Within PET-OMAD-S (machine-learned potential), GaBP2 (space group R3m) is found to have a bulk modulus of 109 GPa.

Within GW (G₀W₀@PBE), cubic Rb2Se ((001) plane strained biaxially by -1.2%) is found to have a calculated smallest direct gap of 3.650 eV.

Ni3LiH4 (space group Pm-3m) was studied in PET-OMAD-S (machine-learned potential), where its transverse speed of sound in a polycrystal equals 3.891 km/s and its elastic Debye temperature equals 705.8 K.

Within PET-MAD-S 1.6 (machine-learned potential), Ti2AgAl (space group P3m1) is found to have a lowest optical phonon at the zone centre (negative if imaginary) of 63.28 cm⁻¹.

B20 AlPt (space group P213) was studied in PW91, where its density of states within about 0.2 eV of the Fermi level equals 0.183 states/eV per atom.

Within LDA, Pb2Ni3S2 (space group R-3m) (remark: doubtful: it includes the strain energy of another functional's geometry) is found to have a formation energy of -0.4 eV per atom.

Within PBEsol, MgAl2O4 spinel (space group Fd-3m) (at 1.5 GPa) is found to have a lowest optical phonon at the zone centre (negative if imaginary) of 254.5 cm⁻¹, a mean lattice thermal conductivity at 300 K of 36.04 W/(m K) and a mean lattice thermal conductivity at 300 K with a single isotope of each element of 36.48 W/(m K). In experiments on MgAl2O4 (spinel, Fd-3m) at ambient pressure, the thermal conductivity is 0.15 W/(cm K) (single crystal, 298 K).

fluorite-type ScH2 was studied in PBEsol (remark: doubtful), where its shear modulus (Hill average) equals 69.69 GPa, its Young's modulus (Hill average) equals 170.6 GPa, its elastic constant C11 equals 175.0 GPa, its elastic constant C12 equals 66.97 GPa, its Poisson's ratio (Hill average) equals 0.224 and its longitudinal speed of sound in a polycrystal equals 8.147 km/s.

fluorite TiO2 was studied in GFN1-xTB (tight binding), where its energy relative to the anatase structure equals 298.4 meV/atom.

Within PBEsol, Mg2CaSb2 (space group P-3m1) (at 1 GPa) is found to have a lattice constant a of 4.612 Å, a lattice constant c of 7.393 Å, a density of 4.050 g/cm³, a mean distance to the nearest neighbour of 2.901 Å, a shortest distance from Sb to its first shell of neighbours of 2.826 Å and a longest distance from Sb to its first shell of neighbours of 3.200 Å. As measured, Mg2CaSb2 (Al2CaSi2 type, P-3m1) at ambient pressure has a density of 3.95 g/cm³ (direct density measurement). As measured, Mg2CaSb2 (P-3m1) at ambient pressure has a = 4.649, c = 7.561 Å (polycrystal, powder X-ray diffraction).

Within PET-OMAD-S (machine-learned potential), YGa2 (space group P6/mmm) (+2.4% biaxial strain in the (0001) plane) is found to have a volume of 20 Å³ per atom. Measurements on unstrained YGa2 (P6/mmm) find a volume of 21.10 Å³/atom (diffraction).

B3 ZnO (biaxially strained by +1.5% in the (001) plane, cell otherwise fixed) was studied in GW (G₀W₀@PBE), where its calculated band gap equals 1.7 eV. As measured, unstrained ZnO (zinc blende, F-43m) has a band gap of 3.27 eV.

Within LDA, cubic AlAs is found to have a volume of 22 Å³ per atom. Measurements on AlAs (F-43m) find a volume of 22.67 Å³/atom (diffraction).

SnPbMgSe3 (space group P3m1) was studied in BLYP, where its volume equals 28 Å³ per atom.

Within revPBE+D3(BJ), zincblende CdS ((111) plane strained biaxially by -1%) is found to have an energy relative to the unstrained cell of 1.517 meV/atom and a mean in-plane stress, positive in tension of -0.897 GPa.

3C-SiC (space group F-43m) (-1% uniaxial strain along [110]) was studied in PBEsol, where its lowest optical phonon at the zone centre (negative if imaginary) equals 788.2 cm⁻¹.

Within rigid-ion Morse (force field), K2NiF4-type SnBa2O4 is found to have a volume of 16 Å³ per atom. In the lab, it shows a volume of 16.17 Å³/atom (diffraction).

Within PET-MAD-S 1.6+D3(BJ) (machine-learned potential), ZnMgSSe (space group P3m1) is found to have a mean lattice thermal conductivity at 300 K of 13.49 W/(m K), a lattice thermal conductivity across the c axis at 300 K of 13.99 W/(m K), a lattice thermal conductivity along the c axis at 300 K of 12.49 W/(m K) and a mean lattice thermal conductivity at 300 K with a single isotope of each element of 14.45 W/(m K).

griceite (LiF) was studied in PBEsol (remark: without LO-TO splitting), where its highest zone-center phonon equals 315 cm⁻¹. In experiments on LiF (Fm-3m), the highest zone-centre phonon is 305.2 cm⁻¹.

C54 TiSi2 (space group Fddd) (at 4 GPa) was studied in WC, where its density of states within about 0.2 eV of the Fermi level equals 0.360 states/eV per atom.

ordered Ge0.25Si0.75 (space group P-4m2) ((110) plane strained biaxially by +1.2%) was studied in PBE0, where its calculated band gap equals 1.6 eV.

zincblende BP (space group F-43m) (+1% [111] uniaxial strain) was studied in PBEsol, where its volume equals 12 Å³ per atom. As measured, unstrained BP (F-43m) has a volume of 11.68 Å³/atom (diffraction).

Within HSE06@PBE, InGaP2 (space group P3m1) (+3.6% uniaxial strain along [0001], other dimensions held) is found to have a calculated band gap of 1.2 eV. Experimentally, unstrained Ga0.5In0.5P (alloy, F-43m) has a band gap of 1.9 eV (298 K, direct, random alloy (disordered Ga/In)).

Within PBEsol, B2NAs (space group P-4m2) is found to have a volume of 9 Å³ per atom.